Crystal & Symmetry & System & experiment & Functional & Remark & Result \\
\hline
ScGe$_2$SbSe$_5$ & No. 156 & - & - & GLLB-SC & doubtful & electron effective mass m* 0.59 m_0 \\
TiVO4 & I-4m2 & +3.6% biaxial strain in the (001) plane & - & DFT-LDA & - & total magnetic moment per atom 0.2 μ_B/atom \\
Au2PdInSn4 & P2/m & - & - & r2SCAN meta-GGA & - & mean density of states in a window of roughly ±0.2 eV centred on E$_F$ 0.414 states/eV per atom \\
Cd$_5$S$_2$Se$_2$Te & No. 119 & under uniaxial strain of -3% in the [001] direction & - & optB88-vdW & - & calculated minimum direct energy gap 0.498 eV \\
Cd$_4$As$_2$S & No. 156 & biaxial ε$_∥$ = -2%, (0001) plane & - & MACE-MPA-0 (machine-learned potential) & - & total energy per atom referenced to zero strain 6.190 meV/atom; mean in-plane stress (negative in compression) -1.671 GPa \\
TiWAlC & P-6m2 & at 8 GPa & - & DFT (PBEsol) & - & atomic volume 13 Å3/atom \\
CsCl-type potassium iodide & - & - & KI (Fm-3m): volume 44.09 Å³/atom (diffraction) & r2SCAN meta-GGA & - & atomic volume 40 Å3/atom \\
GeSiO$_4$ & No. 65 & biaxial ε$_∥$ = +1.5%, (001) plane & - & DFT-LDA & - & total energy per atom referenced to zero strain 5.433 meV/atom; mean in-plane stress (negative in compression) 6.684 GPa \\
WTeMoO$_9$ & No. 156 & +3% shear deformation between [0001] and [1-100] & - & DFT (PBEsol) & - & total energy per atom referenced to zero strain 7.087 meV/atom; shear stress τ 5.782 GPa \\
TiZrBa$_2$O$_6$ & No. 25 & - & - & MACE-MPA-0+D3(BJ) (machine-learned potential) & - & atomic volume 14 Å3/atom \\
lutetium pyrosilicate (Lu$_2$Si$_2$O$_7$) & No. 227 & under uniaxial strain of +1% in the [110] direction & unstrained Lu2Si2O7 (C2/m): optical gap 7.15 eV (10 K, exciton peak in synchrotron VUV luminescence excitation) & HSE06@PBE & - & calculated band gap 7.1 eV \\
FeCuPCl & No. 25 & - & - & PBE+D3(BJ) & - & ΔH$_f$ -0.1 eV/atom \\
fluorite cadmium fluoride & - & biaxial ε$_∥$ = +1.6%, (111) plane & unstrained CdF2 (Fm-3m): volume 13.03 Å³/atom (diffraction) & DFT-LDA & - & atomic volume 12 Å3/atom \\
SrCdF4 & P4/mmm & - & - & HSE06@PBE & - & calculated band gap 6.2 eV \\
Sb & P63/mmc & - & volume 25.11 Å³/atom (diffraction) & PET-OMat-S (machine-learned potential) & - & atomic volume 31 Å3/atom \\
CrAgSeTe & No. 160 & biaxial ε$_∥$ = -3%, (0001) plane & - & optB88-vdW & - & total magnetic moment per atom 0.7 μ_B/atom \\
PbBiP$_{12}$ & No. 2 & - & - & DFT (PBEsol) & - & cell parameter a 5.701 Å; c-axis lattice parameter 7.023 Å; ρ 5.097 g cm⁻³; mean distance to the closest neighbouring atom 2.353 Å; min. Bi–1NN distance 2.861 Å; distance from bismuth to the furthest atom in its first coordination sphere 2.871 Å \\
Co$_2$MoHfSi$_2$ & No. 26 & - & - & DFT (PBEsol) & - & mean density of states in a window of roughly ±0.4 eV centred on E$_F$ 0.588 states/eV per atom \\
Zn$_2$HgMg$_2$O$_5$ & No. 160 & - & - & MACE-MPA-0 (machine-learned potential) & - & frequency of the lowest Γ-point optical mode (negative values denote imaginary frequencies) 23.63 cm^-1 \\
SnZrSe$_4$ & No. 65 & at p = 6 GPa & - & rev-vdW-DF2 & - & atomic volume 26 Å3/atom \\
zinc-blende mercury selenide & No. 216 & biaxial ε$_∥$ = -2.4%, (111) plane & - & DFT (PBEsol) & - & frequency of the lowest Γ-point optical mode (negative values denote imaginary frequencies) 133.1 cm^-1 \\
Zn$_3$MgO$_4$ & No. 38 & under uniaxial strain of -0.8% in the [010] direction & - & PET-OMat-S (machine-learned potential) & - & total energy per atom referenced to zero strain 0.293 meV/atom; applied uniaxial stress (σ > 0 for tension) -0.961 GPa \\
half-Heusler PtHfGe & - & - & - & PET-MAD-S 1.6+D3(BJ) (machine-learned potential) & - & atomic volume 19 Å3/atom \\
yttrium oxide (Y$_2$O$_3$) & No. 191 & P321 before optimization & Y2O3 (cubic, Ia-3): band gap 5.6 eV & HSE06@PBE & - & calculated band gap 3.6 eV \\
lutetium oxide (Lu$_2$O$_3$) & No. 115 & - & Lu2O3 (Ia-3): bulk modulus 144 GPa (powder, equation of state) & DFT (PBEsol) & - & compression modulus 125 GPa \\
Ni$_2$PdRuGe$_4$ & No. 6 & biaxial ε$_∥$ = +1%, (001) plane & - & BLYP & - & mean density of states in a window of roughly ±0.2 eV centred on E$_F$ 0.543 states/eV per atom; total energy per atom referenced to zero strain 1.652 meV/atom; mean in-plane stress (negative in compression) 1.349 GPa \\
aluminum iodide (AlI$_3$) & - & two-dimensional crystal, isotropic in-plane strain of +3% & - & r²SCAN+D3(BJ) & - & conduction band minimum below the vacuum level 3.7 eV \\
AlGaN$_2$ & No. 8 & Cm site ordering, fraction of unlike pairs = 56% & - & optB88-vdW & doubtful: it includes the strain energy of another functional's geometry & ΔH$_f$ -1.1 eV/atom \\
Ac2ZnHg & Fm-3m & - & - & PET-OMat-S (machine-learned potential) & - & longitudinal wave velocity of the polycrystalline aggregate 2.533 km/s; transverse sound velocity v$_t$ of the polycrystalline aggregate 1.255 km/s; Debye characteristic temperature from elastic data 132.5 K \\
HfCrCuSe$_4$ & No. 10 & under uniaxial strain of -1% in the [001] direction & - & PET-OMat-S (machine-learned potential) & - & total energy per atom referenced to zero strain 0.419 meV/atom; applied uniaxial stress (σ > 0 for tension) -0.609 GPa \\
vanadium(III) oxychloride (VOCl) & No. 59 & biaxial ε$_∥$ = +2.25%, (001) plane & unstrained VOCl (Pmmn): volume 16.44 Å³/atom (diffraction) & rev-vdW-DF2 & - & atomic volume 16 Å3/atom \\
Ti$_2$CN & No. 166 & under uniaxial strain of +0.8% in the [0001] direction & - & PET-MAD-S 1.6 (machine-learned potential) & - & total energy per atom referenced to zero strain 0.716 meV/atom; applied uniaxial stress (σ > 0 for tension) 2.937 GPa \\